lithium fluoride (LiF) / r2SCAN meta-GGA / volume 7.9 Å³/atom; vs measured: volume = 8.17 Å³/atom (diffraction)
hcp magnesium [P6_3/mmc] / revTPSS / volume 22.6 Å³/atom; vs measured: volume = 23.79 Å³/atom (diffraction)
Ru4Ti3Al [Im-3m] / r2SCAN meta-GGA / volume 14.1 Å³/atom
barium-I / r2SCAN meta-GGA / volume 65.1 Å³/atom; vs measured: volume = 62.50 Å³/atom (5 K, diffraction)
half-Heusler lithium zinc arsenide [F-43m] / r2SCAN+rVV10 / volume 17.0 Å³/atom
yttrium diboride (YB2) [I4/mmm] / SevenNet-0 (machine-learned potential) / volume 15.4 Å³/atom; vs measured: YB2 (P6/mmm): volume = 12.12 Å³/atom (diffraction)
InAlN2 [R-3m] / DFT (PBE) / volume 10.8 Å³/atom
calcium tungstate (CaWO4) [I4_1/amd] / DFT (PBEsol) / volume 15.0 Å³/atom; vs measured: CaWO4 (I41/a): volume = 13.03 Å³/atom (diffraction)
tetragonal LaC2 [I4/mmm] / r2SCAN+rVV10 / volume 16.9 Å³/atom; vs measured: volume = 16.95 Å³/atom (diffraction)
VW [Pm-3m] / DFT (PBEsol) / volume 14.2 Å³/atom
AlMo3 [P4/mmm] / r2SCAN meta-GGA / volume 15.4 Å³/atom
AlB2-type vanadium diboride, at 10 GPa / DFT (PBEsol) / volume 7.4 Å³/atom; vs measured: VB2 (P6/mmm) at ambient pressure: volume = 7.82 Å³/atom (diffraction)
InGaN2 [P-4m2], +1.2% uniaxial strain along [001] / PW91 / volume 13.8 Å³/atom
Pt [Fm-3m] / r2SCAN meta-GGA / volume 15.3 Å³/atom; vs measured: volume = 15.08 Å³/atom (diffraction)
AlBAs2 [R3m], -0.8% biaxial strain in the (0001) plane / MACE-MPA-0 (machine-learned potential) / volume 18.7 Å³/atom
ZnSe [Cmc21] / PBE+D3 / volume 23.3 Å³/atom; vs measured: ZnSe (F-43m): volume = 22.76 Å³/atom (diffraction)
RuO2 [P42/mnm], +1% uniaxial strain along [110] / r2SCAN meta-GGA / volume 10.5 Å³/atom; vs measured: unstrained RuO2 (P42/mnm): volume = 10.45 Å³/atom (diffraction)
Mg3ZnO4 [I4/mmm], +3.6% biaxial strain in the (001) plane / rigid-ion Morse (force field) / volume 9.9 Å³/atom
HfTa2C3 [I4/mmm] / DFT (PBEsol) / volume 11.3 Å³/atom
ScCu2 [I4/mmm] / DFT-LDA / volume 13.9 Å³/atom
LiIrAl2 [Fm-3m] / PET-OMAD-S (machine-learned potential) / volume 13.4 Å³/atom; vs measured: volume = 13.54 Å³/atom (diffraction)
Nb3Ag [Cmmm] / DFT (PBE) / volume 17.9 Å³/atom
cubic aluminum phosphide / PBE+D3(BJ) / volume 20.3 Å³/atom
CsCl-type rubidium bromide [Pm-3m] / DFT-LDA / volume 31.3 Å³/atom; vs measured: RbBr (Fm-3m): volume = 40.65 Å³/atom (diffraction)
IrO2 [P42/mnm], -1.5% biaxial strain in the (100) plane / DFT (PBEsol) / volume 10.4 Å³/atom; vs measured: unstrained IrO2 (P42/mnm): volume = 10.68 Å³/atom (diffraction)
Zn2SSe [P-4m2], +3% biaxial strain in the (001) plane / r2SCAN+D3(BJ) / volume 21.1 Å³/atom
GaAlSb2 [R-3m] / DFT-LDA / volume 22.8 Å³/atom
zinc-blende SiGe [F-43m], +1% biaxial strain in the (001) plane / Tersoff (force field) / volume 21.5 Å³/atom
Sc2GaN3 [I4/mmm] / DFT (PBEsol) / volume 10.7 Å³/atom
Na3LiCl4 [Pm-3m] / r2SCAN meta-GGA / volume 20.7 Å³/atom
cubic zirconium carbide, at 6 GPa / DFT (PBE) / volume 12.7 Å³/atom; vs measured: ZrC (Fm-3m) at ambient pressure: volume = 12.98 Å³/atom (298 K, diffraction)
lead titanate (PbTiO3) [P4mm], +2% biaxial strain in the (001) plane / DFT (PBEsol) / volume 12.5 Å³/atom; vs measured: unstrained PbTiO3 (P4mm): volume = 12.67 Å³/atom (158 K, diffraction)